First-principles data

Compound & Symmetry & Case & Theory & Remark & Result & measured \\
\hline
Lu6TeSSe & #8 & - & PET-OMat-S (machine-learned potential) & - & bulk modulus B0 50 GPa & - \\
Cd3ZnSSe3 & #156 & - & DFT (PBEsol) & - & mean atomic volume 25.9 A^3/atom & - \\
C5H5BO4 & #14 & - & r2SCAN+D3(BJ) & doubtful & electron band mass 5.88 m0 & - \\
ordered Sb2Se0.5Te2.5 & #44 & - & DFT (PBEsol) & - & mean atomic volume 29.7 A^3/atom & - \\
Al6SbAs5 & #146 & - & DFT (PBEsol) & - & bulk modulus B0 68 GPa & - \\
Ba6IrO & #162 & - & DFT (r2SCAN) & - & mean atomic volume 48.3 A^3/atom & - \\
MnP-type MoAs & #62 & - & rev-vdW-DF2 & - & mean atomic volume 16.3 A^3/atom & - \\
PtNb2Se6 & C2/m & +1.6% biaxial strain in the (010) plane & r2SCAN+D3(BJ) & - & density of states N(E) averaged over approximately EF ± 0.2 eV 0.173 states/eV per atom; ΔE vs. the undeformed cell 3.422 meV atom⁻¹; mean in-plane normal stress in the tension-positive convention 1.635 GPa & - \\
CeRu2As2 & #139 & +2% biaxial strain in the (001) plane & DFT (PBEsol) & - & mean atomic volume 17.9 A^3/atom & - \\
ZrB12 & #225 & +1.2% biaxial strain in the (111) plane & DFT (PBEsol) & - & density of states N(E) averaged over approximately EF ± 0.4 eV 0.102 states/eV per atom; ΔE vs. the undeformed cell 4.309 meV atom⁻¹; mean in-plane normal stress in the tension-positive convention 7.329 GPa & - \\
Y4Al5Zn & #38 & +0.5% uniaxial strain along [100] & MACE-MPA-0 (machine-learned potential) & - & mean atomic volume 22.1 A^3/atom & - \\
Al4B3P7 & #44 & - & DFT (r2SCAN) & - & lattice constant a 3.537 Å; unit-cell edge length b 24.84 Å; lattice parameter c 5.219 Å; crystallographic density Dx 2.587 g/cm3; average nearest-neighbour interatomic distance 2.112 Å & - \\
KGaBr6 & #1 & -3% uniaxial strain along [001] & DFT (LDA) & doubtful: the k-points may have missed a band edge, or a crossing of bands & electron band mass 3.57 m0 & - \\
K2CdGeSe3S & #3 & - & DFT (r2SCAN) & - & energy relative to the Cm ordering 0.617 meV atom⁻¹ & - \\
TaMo3S7Se & #8 & - & rVV10 & - & mean atomic volume 19.2 A^3/atom & - \\
Ba2Mo2PO5 & #123 & - & HSE12s & - & mean atomic volume 14.2 A^3/atom & - \\
BaCdBiF & #129 & on the lattice of BaMgBiF & hybrid DFT (HSE06) & - & calculated band gap 0.85 eV & - \\
beta-HgS & #216 & - & vdW-DF-cx & - & arithmetic mean of the Voigt and Reuss shear moduli 9.28 GPa; aggregate Young's modulus Y (VRH) 26.49 GPa; relative energy vs. the P3221 polymorph 52.17 meV atom⁻¹; transverse acoustic velocity vT in polycrystalline form 1.119 km/s; elastic-constant Debye temperature TD 127.7 K & HgS (cinnabar, P3121): transverse speed of sound = 1.27 km/s; HgS (phase not stated): Debye temperature = 152 K (calorimetric, extrapolated to 0 K) \\
NiTe2 & #166 & - & HSE06+D3(BJ) & - & mean atomic volume 23.8 A^3/atom & NiTe2 (P-3m1): volume = 22.94 Å³/atom (diffraction) \\
SrAg3 & #59 & - & DFT (r2SCAN) & - & density of states N(E) averaged over approximately EF ± 0.2 eV 0.356 states/eV per atom; relative energy vs. the R-3m polymorph -0.74 meV atom⁻¹ & - \\
ZrSi5N8 & #216 & on the lattice of GeSi5N8 & GFN1-xTB (tight binding) & doubtful & electron band mass 3.91 m0 & - \\
C22H17N & #5 & at 4 GPa & r2SCAN+D3(BJ) & - & mean atomic volume 7.9 A^3/atom & C22H17N (C2) at ambient pressure: volume = 9.67 Å³/atom (133 K, diffraction) \\
Y4RhTe3 & #65 & - & SevenNet-l3i5 (machine-learned potential) & - & arithmetic mean of the Voigt and Reuss shear moduli 19.92 GPa; aggregate Young's modulus Y (VRH) 52.64 GPa; VRH Poisson's ratio 0.321; longitudinal wave velocity of the polycrystalline aggregate 3.559 km/s; transverse acoustic velocity vT in polycrystalline form 1.826 km/s; elastic-constant Debye temperature TD 197.7 K & - \\
Ga6AsBi5 & #21 & on the lattice of Ga6AsSb5 & DFT (r2SCAN) & - & average nearest-neighbour interatomic distance 2.567 Å; mean distance d_avg of the 4 nearest atoms from the Bi site 2.662 Å & - \\
CuCNS & P63mc & -2.4% uniaxial strain along [1-100], other dimensions held & DFT (PBEsol) & - & electron band mass 0.75 m0 & - \\
CrTe & #119 & - & r2SCAN-L & not the ground state & net magnetization 0.00 μ_B/atom & CrTe (P63/mmc): saturation moment per atom = 1.25 μB \\
H2VO3 & C2/c & spins alternating (001) planes & r2SCAN+D3(BJ) & - & crystallographic density Dx 3.398 g/cm3 & H2VO3 (duttonite, C2/c): density = 3.24 g/cm³ (calculated from X-ray cell) \\
Lu2ScO2 & I4/mmm & on the lattice of Lu2BiO2 & DFT (r2SCAN) & - & calculated band gap 0.00 eV & - \\
MgZn5S5Se & #156 & - & rSCAN & - & calculated minimum direct energy gap 2.178 eV & - \\
SnC & #187 & - & WC & doubtful: it includes the strain energy of another functional's geometry & E_f 1.58 eV/atom & - \\
TiCo5 & #216 & - & DFT (r2SCAN) & doubtful & net magnetization 1.25 μ_B/atom & - \\
Ba2PBr & #166 & - & DFT (r2SCAN) & - & arithmetic mean of the Voigt and Reuss shear moduli 16.70 GPa; aggregate Young's modulus Y (VRH) 42.09 GPa; elastic tensor component C11 55.90 GPa; elastic tensor component C12 17.44 GPa; elastic tensor component C13 19.51 GPa & - \\